Calculations on monoclinic Y$_2$C$_3$N$_6$ (C2/m) with OFR2 yield an average electron effective mass of 0.79 m0.
With GGA-PBEsol, we obtain for a neutral Sn vacancy in La3Rh2PtSn3 (P31m) (27-atom cell) a density of states within about 0.4 eV of the Fermi energy of 0.574 states/eV per atom.
Calculations on a neutral Y vacancy defect (site 2 of 2) in tetragonal YNiB$_4$ (I4/mmm) (calculated in a cell of 24 atoms) with PBEsol+DMFT yield a largest paramagnetic-state d-shell local moment at long times of 0.053 Bohr magnetons and a max. instantaneous d moment of 1.061 Bohr magnetons.
With MS1, we obtain for the monoclinic Ca$_5$S$_4$Se(110) surface (C2/m) (7.6-Å-thick slab) (remark: doubtful: it includes the strain energy of another functional's geometry) a surface energy of 1.09 J m⁻².
Calculations on a neutral Zn vacancy defect (12-fold site) in orthorhombic Mg$_2$Ir$_3$Zn$_3$ (Amm2) (24-atom cell, chemical potentials of the pure elements) with r²SCAN yield an energy of formation of 2.72 eV.
Calculations on orthorhombic Pb$_4$Sn$_2$S$_2$TeSe$_3$ (Amm2) with MACE-MPA-0 (machine-learned potential) yield a volume of 29.8 A^3/atom.
Calculations on a neutral Al vacancy defect (5-fold site) in tetragonal Ba$_2$In$_5$Al$_3$ (P$\bar{4}$m2) (calculated in a cell of 30 atoms) with r²SCAN yield a density of states within about 0.4 eV of the Fermi energy of 0.329 states/eV per atom.
With HSE, we obtain for the XA-type Fe$_2$CoSi(110) surface (3.9-Å-thick slab) a density of states within about 0.2 eV of the Fermi energy of 0.331 states/eV per atom, a degree of spin polarisation around E$_F$ of -16.17 % and a largest local magnetic moment (spin contribution) of 3.247 Bohr magnetons.
Calculations on a neutral Pt vacancy defect in tetragonal Fr$_2$PtH$_4$ (I4/mmm) (calculated in a cell of 28 atoms) with r²SCAN yield an average outward displacement of the defect's nearest neighbors of -0.664 Å and a largest host-atom relaxation distance of 0.664 Å.
Calculations on SnF3 (Fm-3m) with SevenNet-0 (machine-learned potential) yield a volume of 21.3 A^3/atom.
With MS1, we obtain for Hf4S4SeTe3 (P3m1) a density of states within about 0.4 eV of the Fermi energy of 0.238 states/eV per atom.
Calculations on a neutral Ru vacancy defect in orthorhombic La$_5$Ru$_2$Au (Fmmm) (32-atom cell, chemical potentials of the pure elements) with GGA-PBEsol yield an energy of formation of 1.19 eV.
With GGA-PBEsol, we obtain for Nb substituting for Si in zinc-blende SiGe (F-43m) (1 in 27) a net spin magnetic moment per cell of 1 Bohr magnetons and a largest local magnetic moment (spin contribution) of 0.600 Bohr magnetons.
With r²SCAN, we obtain for the (010) surface of Mn6Ga5Al (Cmmm) (11.4 Å film) a density of states within about 0.2 eV of the Fermi energy of 0.442 states/eV per atom, a degree of spin polarisation around E$_F$ of -37.28 % and a largest local magnetic moment (spin contribution) of 3.908 Bohr magnetons.
Calculations on trigonal Ga$_{12}$Al$_6$O$_2$N$_{13}$As$_3$ (P31m) (pair in the middle configuration) with r2SCAN+D4 (remark: doubtful: the cells may differ in a second way, such as a distortion that only some of them made, so their differences needn't come from the stated change) yield an energy of the pair relative to the two isolated defects of -1.916 eV.
With GGA-PBEsol, we obtain for the tetragonal Co$_4$Pt$_3$(100) surface (I4/mmm) (6.6-Å-thick slab) a surface energy of 2.43 J m⁻².
With r²SCAN, we obtain for the tetragonal Ti$_6$CN$_2$(001) surface (P4$_2$/mnm) (4.6-Å-thick slab) a mean nearest-neighbour (NN) spacing of 1.963 Å, a z$_{max}$ − z$_{min}$ of the slab's atomic positions of 3.031 Å and a minimum atomic pair distance r$_{min}$ of 1.905 Å.
Calculations on hexagonal Sc$_6$ZnTe$_2$ (P$\bar{6}$2m) with r²SCAN yield a density of states within about 0.4 eV of the Fermi energy of 1.033 states/eV per atom.
Calculations on the (11-20) surface of Y2Cu2GeSn (P3m1) (6.5 Å film) with r²SCAN yield a calculated bandgap of 0.00 eV.
Calculations on a Zr substitutional on Hf in monoclinic hafnium tritelluride (P2$_1$/m) (1 out of 8) with r2SCAN+D3(BJ) yield a lattice constant a of 5.882 Å, a unit-cell edge length b of 3.915 Å, a c lattice constant of 10.19 Å, a ⟨d$_{NN}$⟩ (dopant site, 8-fold coordination) of 3.009 Å and a volume change per atom of 0.125 %.
Calculations on monoclinic Sn$_8$Ge$_4$Pb$_3$Si (Pm) with GGA-PBEsol yield an average distance from Si to its 4 nearest neighbors of 2.667 Å and an average distance from Pb to its 4 nearest neighbors of 2.846 Å.
With HSE, we obtain for a neutral Ni vacancy defect (next to 9 Ni and 3 Sn) in rhombohedral Ni$_5$Sn (R32) (supercell of 24 atoms, under nickel-rich conditions) (remark: doubtful: it includes the strain energy of another functional's geometry) an energy of formation of -0.83 eV.
Calculations on the rhombohedral Zr$_2$ZnN(11$\bar{2}$0) surface (R$\bar{3}$m) (8.1-Å-thick slab) with HSE yield a calculated bandgap of 0.00 eV.
With GGA-PBEsol, we obtain for neutral antisite Ge on the Cu sublattice (12-fold site) in trigonal Ti$_3$Cu$_4$Ge$_2$ (P31m) (calculated in a cell of 27 atoms) a density of states within about 0.4 eV of the Fermi energy of 0.587 states/eV per atom.
Calculations on a neutral Cu-on-Pd antisite in Pd4Cu5 (Immm) (27-atom cell, Cu-rich) with GGA-PBEsol yield an energy of formation of -0.16 eV.
With sX-LDA, we obtain for tetragonal KTaN$_2$ (I$\bar{4}$2d) a calculated bandgap of 3.09 eV. Experimentally, KTaN2 (Pbca) has a band gap of 2.5 eV (powder, diffuse reflectance).
Calculations on a Rh substitutional on Ru in pyrite-type ruthenium dioxide (1 out of 8) with r²SCAN yield a lattice constant a of 4.838 Å, a ⟨d$_{NN}$⟩ (dopant site, 6-fold coordination) of 2.010 Å and a volume change per atom of -0.015 %.
With r²SCAN, we obtain for a slab cut parallel to the (100) plane of Ta$_3$Mo (~9 Å thick ({110} of the parent cubic lattice), outermost Mo replaced by V) a density of states within about 0.2 eV of the Fermi energy of 1.207 states/eV per atom.
With GGA-PBEsol, we obtain for the monoclinic InAuNiSn(010) surface (C2/m) (8.3-Å-thick slab) an electron work function of 4.40 eV.
With PET-MAD-S 1.6+D3(BJ) (machine-learned potential), we obtain for tetragonal silver indium selenide a volume of 27.5 A^3/atom. Measurements on it find a volume of 27.27 Å³/atom (diffraction).
With v2-sregTM, we obtain for the trigonal HgBi$_2$(10$\bar{1}$1) surface (P$\bar{3}$m1) (9.4-Å-thick slab) an electron work function of 4.04 eV.
Calculations on a 2D form of trigonal Mg$_2$Al$_2$Se$_3$Te$_2$ (P$\bar{3}$m1) (N = 2 layers) with r2SCAN+D4 yield a harmonic average of the effective mass of holes over crystal directions of 0.587 m0.